Simulation summary

Measurements on Mg2V2O7 (P-1) find a volume of 12.13 Å³/atom (diffraction). When triclinic magnesium pyrovanadate is calculated with r2SCAN meta-GGA, the volume is 12.1 Å³/atom.

We ran r2SCAN+rVV10 on the random-alloy phase of Po0.143Pt0.857S2 (space group P-3m1, trigonal) and found that its volume is 20.0 Å³/atom.

We ran r2SCAN+rVV10 on S3V (space group P21/m, monoclinic) and found that its volume is 17.1 Å³/atom.

We ran r2SCAN meta-GGA on the random-alloy phase of Cu2Hg0.25Mn0.75SnS4 (space group I-42m, tetragonal) and found that its volume is 20.6 Å³/atom.

When the random-alloy phase of GdGa0.25Ti0.75O3 (space group Pnma, orthorhombic) is calculated with r2SCAN+U, the volume is 11.7 Å³/atom.

We ran r2SCAN meta-GGA on the random-alloy phase of CuB0.25Al0.75Se2 (space group I-42d, tetragonal) and found that its volume is 20.4 Å³/atom.

When the random-alloy phase of Ti0.125Cd0.875S (space group P63mc, hexagonal) is calculated with r2SCAN+rVV10, the volume is 24.8 Å³/atom.

We ran r2SCAN meta-GGA on the random-alloy phase of Y1.467Al2.533C3 (space group R-3m, rhombohedral) (remark: The cell didn't keep the structure that is given, since its atoms moved up to 1.5 Å from their sites, so its values are those of a distorted form) and found that its volume is 14.3 Å³/atom.

In experiments on MnF2 (P42/mnm), the volume is 13.11 Å³/atom (diffraction). We ran r2SCAN+U on rutile manganese difluoride (space group P42/mnm, tetragonal) and found that its volume is 13.2 Å³/atom.

In experiments on GeIn4S4 (Pa-3), the volume is 24.75 Å³/atom (diffraction). When GeIn4S4 (space group Pa-3, cubic) is calculated with r2SCAN meta-GGA, the volume is 25.9 Å³/atom.

We ran r2SCAN+rVV10 on PdTe2Y6 (space group Pnma, orthorhombic) and found that its volume is 28.2 Å³/atom.

We ran r2SCAN+rVV10 on CeCl2H (space group P63/mmc, hexagonal) and found that its volume is 21.9 Å³/atom.

When Ga2I6Zr (space group R-3, rhombohedral) is calculated with r2SCAN+rVV10, the volume is 37.6 Å³/atom.

We ran r2SCAN meta-GGA on a random alloy of Sc0.754In0.246N (space group Fm-3m) and found that its volume is 11.7 Å³/atom.

In the lab, Zr5Te4 (I4/m) shows a volume of 24.74 Å³/atom (293 K, diffraction). When Zr5Te4 (space group I4/m) is calculated with r2SCAN meta-GGA, the volume is 25.4 Å³/atom.

Experimentally, CaFeO6Si2 (C2/c) has a volume of 11.27 Å³/atom (diffraction). When clinopyroxene CaFeO6Si2 is calculated with r2SCAN+U, the volume is 11.3 Å³/atom.

When the random-alloy phase of MgGe0.875Si0.125P2 (space group I-42d, tetragonal) is calculated with r2SCAN meta-GGA, the volume is 21.9 Å³/atom.

We ran r2SCAN meta-GGA on the random-alloy phase of Al0.746Pd0.254 (space group Fm-3m, cubic) and found that its volume is 15.1 Å³/atom.

We ran r2SCAN+U on Y2Fe2O7 (space group Fd-3m) and found that its volume is 11.4 Å³/atom.

When CH6CdI3N3 (space group P21/c, monoclinic) is calculated with r2SCAN+rVV10, the volume is 18.1 Å³/atom.

When the random-alloy phase of As0.125Al1.875O3 (space group R-3c, rhombohedral) is calculated with r2SCAN meta-GGA (remark: The semilocal gap was 0.10 eV narrower at other k-points than at the end members' valleys, so the gap is too wide by about that), the volume is 8.7 Å³/atom.

We ran r2SCAN meta-GGA on CuO6RhSr3 (space group C2/c, monoclinic) and found that its volume is 13.6 Å³/atom.

When the random-alloy phase of Ag0.625Cu0.375GaSe2 (space group I-42d, tetragonal) is calculated with r2SCAN meta-GGA, the volume is 23.7 Å³/atom.

We ran r2SCAN meta-GGA on the random-alloy phase of Ni0.125Zn0.875O (space group P63mc, hexagonal) and found that its volume is 11.8 Å³/atom.

We ran r2SCAN+U on the random-alloy phase of Rh0.25W0.75O2 (space group P42/mnm, tetragonal) and found that its volume is 11.3 Å³/atom.

When a random alloy of Cu0.5Ag0.5CrSe2 (space group R3m) is calculated with r2SCAN meta-GGA, the volume is 20.1 Å³/atom.

When double perovskite Ca2CoO6Te is calculated with r2SCAN+U, the volume is 11.8 Å³/atom.

When Hg(PF6)I (space group P1) is calculated with r2SCAN+rVV10, the volume is 16.9 Å³/atom.

We ran r2SCAN+rVV10 on the random-alloy phase of Ti0.267Hf0.733S3 (space group P21/m, monoclinic) and found that its volume is 20.0 Å³/atom.

We ran r2SCAN+rVV10 on Cl6Cs2LuRb (space group Fm-3m, cubic) and found that its volume is 35.1 Å³/atom.

We ran r2SCAN meta-GGA on the random-alloy phase of ZnSi0.125Ge0.875P2 (space group I-42d, tetragonal) and found that its volume is 19.8 Å³/atom.

As measured, ZrSiO4 (I41/a) has a volume of 9.81 Å³/atom (diffraction). When reidite (zirconium orthosilicate) is calculated with r2SCAN meta-GGA, the volume is 9.9 Å³/atom.